First-principles data

Cr_Mo (site 2 of 2) in Cu3Mo2O9 (space group P-1, #2) (1 out of 4) was studied in r2SCAN, where its calculated widest gap near the Fermi level equals 0.784 eV and its calculated gap between filled and empty levels equals 0.784 eV.
Ag_Cu in CsCuS4 (space group P212121, #19) (12.5% Ag-doped) was studied in DD-r2SCANH+SOC, where its calculated widest gap near the Fermi level equals 3.610 eV and its calculated gap between filled and empty levels equals 3.610 eV.
Within HSE06, Cl_Te in Pb2SeTe (space group Pmn21, #31) (1 out of 8) is found to have a calculated widest gap near the Fermi level of 0.634 eV and a calculated gap between filled and empty levels of 0.000 eV. When undoped PbSe0.5Te0.5 (alloy, Fm-3m) is measured, the band gap is 0.3 eV (300 K, optical gap).
gadolinium tantalate (GdTaO4) (space group P2/c, #13) was studied in HSE06, where its calculated widest gap near the Fermi level equals 5.678 eV, its calculated gap between filled and empty levels equals 5.678 eV and its largest spin moment on one atom equals 6.936 μB.
Within HISS, a neutral Sb-on-Lu antisite defect in double perovskite Ba2LuSbO6 (40-atom cell) is found to have a calculated widest gap near the Fermi level of 3.761 eV and a calculated gap between filled and empty levels of 3.761 eV.
P substituting for As (site 1 of 5) in Ga3Al2As5 (space group Cm) (1 in 15) was studied in GW (G0W0@PBE), where its calculated widest gap near the Fermi level equals 1.732 eV and its calculated gap between filled and empty levels equals 1.732 eV. As measured, Al0.40Ga0.60As (alloy, F-43m) has a band gap of 1.92 eV (film, 296 K, band-edge photoluminescence peak energy, composition by AES).
Within HSE06, BaCa2MgSe4 (space group Cmcm, #63) is found to have a calculated widest gap near the Fermi level of 2.779 eV and a calculated gap between filled and empty levels of 2.779 eV.
Within HSEsol, neutral V_O in tetragonal bismuth oxybromide (24 atoms/cell) is found to have a calculated widest gap near the Fermi level of 2.194 eV and a calculated gap between filled and empty levels of 2.194 eV. When undoped BiOBr (PbFCl type, P4/nmm) is measured, the band gap is 2.64 eV.